{"compound": "Ga5C3N", "space_group": "P6_3mc", "method": "PBEsol", "remark": "without LO-TO splitting", "highest phonon wavenumber at q = 0 (without LO–TO splitting) [1/cm]": 694}
{"compound": "TlRbSe", "space_group": "F-43m", "method": "SevenNet-0 (machine-learned potential)", "remark": "without LO-TO splitting", "highest phonon wavenumber at q = 0 (without LO–TO splitting) [1/cm]": 90}
{"compound": "palladium ditelluride", "space_group": "Pnnm", "system": "on the lattice of NiTe2", "method": "optB88-vdW", "density of states N(E) averaged over approximately EF ± 0.2 eV [states/eV per atom]": 0.528}
{"compound": "MgZn2SeTe2", "space_group": "P3m1", "system": "+1.2% uniaxial strain along [0001]", "method": "MS-PBEl", "volume [Å3/atom]": 28.7}
{"compound": "chalcopyrite copper gallium diselenide", "method": "PBEsol+D3(BJ)", "volume [Å3/atom]": 21.6, "expt.": "volume 21.76 Å³/atom (293 K, diffraction)"}
{"compound": "B3PAsSb", "space_group": "Imm2", "method": "PBEsol", "bulk modulus [GPa]": 135}
{"compound": "orthorhombic cesium lead bromide", "space_group": "Pnma", "system": "-2.4% uniaxial strain along [100]", "method": "LDA", "volume [Å3/atom]": 34.0, "expt.": "unstrained CsPbBr3 (Pnma): volume 39.83 Å³/atom (diffraction)"}
{"compound": "LiZrIrSi", "space_group": "F-43m", "method": "HSE06", "remark": "doubtful: it includes the strain energy of another functional's geometry", "enthalpy of formation [eV per atom]": -0.98}
{"compound": "AuSn", "space_group": "P2_1/m", "method": "r2SCAN", "ρ(300 K) [μΩ cm]": 13.2, "expt.": "AuSn (P63/mmc): resistivity 8 μΩ cm (298 K)"}
{"compound": "TaIr2Ga", "space_group": "P4/mmm", "method": "PBEsol", "ΘD (elastic) [K]": 357.6}
{"compound": "ScZrRuIr", "space_group": "F-43m", "method": "r2SCAN", "remark": "doubtful", "⟨vF⟩ [10⁵ m/s]": 3.730}
{"compound": "KRb3Sr4Bi4", "space_group": "I4mm", "system": "+3.6% biaxial strain in the (001) plane, other dimensions held", "method": "SevenNet-0+D3(BJ) (machine-learned potential)", "remark": "doubtful: it relaxed to a cell whose proportions differ from the given one's by over 8%", "wavenumber of the lowest-lying optical phonon at the Brillouin zone centre (negative if imaginary) [1/cm]": 35.50}